Computed values

With r²SCAN+rVV10, we obtain for tetragonal LiTlS (space group P4/nmm) a cell volume per atom of 21 Å^3/atom.
With r2SCAN, we obtain for trigonal ThZrN$_2$S (space group P3m1) a cell volume per atom of 17 Å^3/atom.
With r2SCAN, we obtain for hexagonal LuAlSi (space group P$\bar{6}$m2) a cell volume per atom of 19 Å^3/atom.
With r2SCAN, we obtain for tetragonal Cr$_2$TcAlSi$_5$ (space group I4mm) a cell volume per atom of 12 Å^3/atom.
Calculations on cubic Ho$_3$InAs$_4$ (space group Pm$\bar{3}$m) with r2SCAN yield a cell volume per atom of 24 Å^3/atom.
Calculations on rhombohedral cesium bromate (space group R3m) with HSE06 yield a cell volume per atom of 21 Å^3/atom.
With LDA, we obtain for monoclinic CsAu$_2$F$_7$ (space group Cc) a cell volume per atom of 17 Å^3/atom.
With r2SCAN, we obtain for Zr6NiBi2 (space group P-62m) a cell volume per atom of 22 Å^3/atom.
With r²SCAN+U, we obtain for trigonal SrNiCo$_2$O$_6$ (space group P$\bar{3}$1m) a cell volume per atom of 12 Å^3/atom.
Calculations on LiTaB4 (space group P6/mmm) with r2SCAN yield a cell volume per atom of 9 Å^3/atom.
Calculations on hexagonal MgPd$_3$In$_2$ (space group P6/mmm) with PBEsol yield a cell volume per atom of 20 Å^3/atom.
Calculations on cubic La$_3$Sn (space group Pm$\bar{3}$m) with r²SCAN+rVV10 yield a cell volume per atom of 31 Å^3/atom. When La3Sn (Pm-3m) is measured, the volume is 33.65 Å³/atom (diffraction).
With PBEsol, we obtain for tetragonal Pd$_8$Pt$_{11}$Zn$_5$ (space group P4/mmm) a cell volume per atom of 14 Å^3/atom.
With r2SCAN, we obtain for cubic platinum dioxide (space group Fd$\bar{3}$m) a cell volume per atom of 14 Å^3/atom.
With r²SCAN+rVV10, we obtain for cubic LiScSe$_2$ (space group Fd$\bar{3}$m) a cell volume per atom of 20 Å^3/atom.
Calculations on tetragonal W$_5$SiB$_2$ (space group I4/mcm) with r2SCAN yield a cell volume per atom of 13 Å^3/atom.
Calculations on KPt2N (space group P4/mmm) with r2SCAN yield a cell volume per atom of 22 Å^3/atom.
With r2SCAN, we obtain for trigonal ScSiTe (space group P$\bar{3}$m1) a cell volume per atom of 25 Å^3/atom.
Calculations on monoclinic MgSi(PO$_4$)$_2$ (space group C2/m) with r2SCAN yield a cell volume per atom of 10 Å^3/atom.
With r2SCAN, we obtain for hexagonal TcH$_2$ (space group P6$_3$mc) a cell volume per atom of 7 Å^3/atom.
With r²SCAN+rVV10, we obtain for tetragonal thorium tetrachloride (space group I4$_1$/amd) a cell volume per atom of 27 Å^3/atom. Measurements on ThCl4 (I41/amd) find a volume of 26.88 Å³/atom (diffraction).
Calculations on tetragonal CaOs$_2$Al$_2$B (space group P4/mmm) with r²SCAN+rVV10 yield a cell volume per atom of 16 Å^3/atom.
With r2SCAN, we obtain for Li2(BF4)(BH4) (space group I-42d) a cell volume per atom of 11 Å^3/atom.
Calculations on rhombohedral Bi$_2$TeI (space group R$\bar{3}$m) with rev-vdW-DF2 yield a cell volume per atom of 38 Å^3/atom.